Simulation summary

BN in P-6m2, +3% biaxial strain in the (0001) plane, other dimensions held
functional: rev-vdW-DF2
remark: doubtful
direction-averaged hole mass mh (harmonic mean): 0.959 m_0

Al3Ga3In2N8 in Cm, +1.5% uniaxial strain along [001]
functional: PBE
remark: doubtful: the differences between the cells may be largely numerical noise or rounding
direction-averaged hole mass mh (harmonic mean): 0.524 m_0

PtNbS4 in C2/m
functional: r²SCAN
density of states within about 0.2 eV of the Fermi energy: 0.598 states/eV per atom

Zn3HgBe2S6 in P3m1
functional: MACE-MPA-0+D3(BJ) (machine-learned potential)
arithmetic mean of the Voigt and Reuss shear moduli: 29.39 GPa
VRH-averaged elastic modulus E: 78.50 GPa
c11: 117.7 GPa
c12: 56.90 GPa
c13: 51.19 GPa
c33: 168.6 GPa

SnCuAg2 in Pmn2_1, at 12 GPa
functional: PBEsol
density of states within about 0.2 eV of the Fermi energy: 0.231 states/eV per atom

CuZn2InSe4 in I-42m
functional: LDA
cell volume per atom: 23 Å³/atom

anatase TiO2 in I4_1/amd, -1% biaxial strain in the (001) plane
functional: LDA
cell volume per atom: 11 Å³/atom
expt.: unstrained TiO2 (I41/amd): volume = 11.36 Å³/atom (diffraction)

Ba2VRuO6 in P4/mmm, +3.6% shear strain between [100] and [001]
functional: HSE06
remark: doubtful
net magnetization: 0.1 μB per atom